Calculated properties

C8H5ClN4 [P-1] (at 1.5 GPa) was studied in r2SCAN+D3(BJ)-ATM, where its average volume per atom equals 10.0 A^3/atom. In the lab, C8H5ClN4 (P-1) at ambient pressure shows a volume of 11.48 Å³/atom (187 K, diffraction).
Within hybrid DFT (HSE06), In4BPSb4 [R3m] is found to have an average volume per atom of 30.4 A^3/atom.
Within vdW-DF2, Zr5AlC2 [P-6m2] is found to have an average volume per atom of 19.0 A^3/atom.
Within GFN1-xTB (tight binding), ordered GaP0.5As0.25Sb0.25 [P3m1] is found to have an average volume per atom of 24.3 A^3/atom.
KHg4Bi3 [P4/mmm] was studied in TM, where its average volume per atom equals 31.1 A^3/atom.
TiNi2Pt [P4/mmm] was studied in SevenNet-0 (machine-learned potential), where its average volume per atom equals 13.1 A^3/atom.
Within DFT (PBEsol), NiVO4 [C2/m] (remark: doubtful) is found to have an average volume per atom of 10.7 A^3/atom.
Within rev-vdW-DF2, ordered Hf0.25Zr0.75S0.75Se1.25 [Cm] (at 8 GPa) is found to have an average volume per atom of 20.8 A^3/atom.